DFT-PBEsol predicts that S substituting for Se (6-fold site) in a sheet of LiSbSe2 (1 in 16) has a CBM depth below vacuum of 4.44 eV.
PBE+D3(BJ) predicts that monoclinic Hf₂S₃Se [Cm, #8] has a cell volume per atom of 22.3 A^3/atom.
DFT-PBE predicts that the (11-20) surface of TiNbAlC [P-6m2] (4.6 Å film) has a calculated band gap of 0.00 eV.
DFT-PBEsol gives an antimony substitutional on germanium (Sb_Ge) in hexagonal Ge₃Si₃N₈ [P6̄, #174] (1/6 substitution) (remark: doubtful) a total spin moment ms of the cell of 0.329 μ_B and a maximum local spin moment of 0.055 μ_B.
PBEsol+D3 predicts that a (0001) slab of beta-Si₃N₄ [P6₃/m, #176] (d_slab = 5.8 Å) has a valence band maximum below the vacuum level of 6.13 eV.
Experimentally, C (graphene, P63/mmc) has a work function of 4.39 eV (monolayer, threshold X-PEEM). rev-vdW-DF2 predicts that a sheet of C [Fmmm] (2 layers) has an E_vac − EF of 4.43 eV.
MACE-MPA-0+D3(BJ) (machine-learned potential) gives monoclinic Al₂In₂GaP₅ (aluminum indium gallium phosphide) [Pm, #6] a cell volume per atom of 22.4 A^3/atom.
LDA (VWN) predicts that NbSe2 [P63/mmc] has a mean density of states in a window of roughly ±0.2 eV centred on EF of 0.854 states/eV per atom.
r2SCAN+rVV10 gives a neutral germanium monovacancy (V_Ge) (site 1 of 3) in trigonal GeSi₃ [P3m1, #156] (Si-rich case, periodic cell with 48 atoms) (remark: doubtful: it includes the strain energy of another functional's geometry) a formation energy of 3.94 eV.
DFT-PBEsol gives a (100) slab of orthorhombic GeSiO₄ [Pmn2₁, #31] (d_slab = 5.6 Å) a ⟨dNN⟩ of 1.725 angstrom, a film thickness measured between the outermost atomic centers of 5.939 angstrom and a minimum interatomic distance of 1.680 angstrom.
r2SCAN+D3(BJ) predicts that a free-standing 2D crystal of rhombohedral WSeTe [R3m, #160] (layer count 4) (remark: doubtful: so small a gap may close between the k-points) has a calculated band gap of 0.03 eV.
DFT-r2SCAN predicts that the (10-10) surface of Zr3Ru3VSi2 [P-62m] (11.5 Å film) (remark: doubtful: it includes the strain energy of another functional's geometry) has a surface energy of 2.72 J/m².
TPSS gives a cadmium substitutional on aluminum (Cd_Al) (site 2 of 4) in trigonal Ir-Al compound IrAl [P3m1, #156] ((0001)-oriented, in-plane biaxial strain of -3%, 1 of 16 sites doped) (remark: doubtful: it includes the strain energy of another functional's geometry) a ΔE_sub of 2.14 eV.
DFT (LDA) predicts that a titanium substitutional on hafnium (Ti_Hf) (site 2 of 2) in trigonal Hf₂ZrSe₃Te₃ [P3m1, #156] (1/8 substitution) has a mean density of states in a window of roughly ±0.4 eV centred on EF of 0.273 states/eV per atom.
rSCAN predicts that a neutral Si vacancy (site 1 of 2) in ScSi2TaO8 [I-4m2] (36-atom cell, from the pure elements) (remark: doubtful: it includes the strain energy of another functional's geometry) has a formation energy of 12.73 eV.
DFT-PBE predicts that a lead substitutional on indium (Pb_In) in rhombohedral Al-In compound Al₃In [R3̄m, #166] ((111)-oriented, in-plane biaxial strain of -1.5%, 1 of 9 sites doped) has a mean density of states in a window of roughly ±0.4 eV centred on EF of 0.438 states/eV per atom.
PBE+D3(BJ) gives a free-standing 2D crystal of trigonal GeSe₂ [P3̄m1, #164] (1-layer slab) a mean density of states in a window of roughly ±0.2 eV centred on EF of 0.298 states/eV per atom.
SCAN gives cubic RbKPtCl₆ (rubidium potassium platinum chloride) [F4̄3m, #216] (remark: doubtful: it includes the strain energy of another functional's geometry) a ΔH_mix relative to K₂PtCl₆ (Fm3̄m) and Rb₂PtCl₆ (Fm3̄m) of 1.290 meV/atom.
In the lab, MgZnO2 (alloy, P63mc) shows a band gap of 4.5 eV (film). WC gives tetragonal MgZnO₂ (magnesium zinc oxide) [P4/mmm, #123] a calculated widest gap in the density of states around EF of 1.526 eV and a calculated ε(lowest unoccupied) − ε(highest occupied) of 1.526 eV.
revPBE+D3(BJ) predicts that a (112̄0) slab of rhombohedral NaBiS₂ (sodium bismuth sulfide) [R3̄m, #166] (d_slab = 16.3 Å) has a CBM depth below vacuum of 3.03 eV.
RPBE predicts that monoclinic Lu₄Ag₂LiCuS₈ [Cm, #8] has a cell volume per atom of 22.7 A^3/atom.
DFT (LDA) gives a (0001) slab of hexagonal Li-Hg compound LiHg₃ [P6₃/mmc, #194] (d_slab = 9.4 Å) a surface energy of 0.62 J/m².
BLYP gives Ni substituting for Ir in Ti2Ru2IrRhAl2 [I4mm] (1 in 4) a mean density of states in a window of roughly ±0.4 eV centred on EF of 0.359 states/eV per atom.
DFT-HSE06 gives a (112̄0) slab of rhombohedral MgScAlO₄ (magnesium scandium aluminum oxide) [R3m, #160] (d_slab = 6.5 Å) a CBM depth below vacuum of 1.73 eV.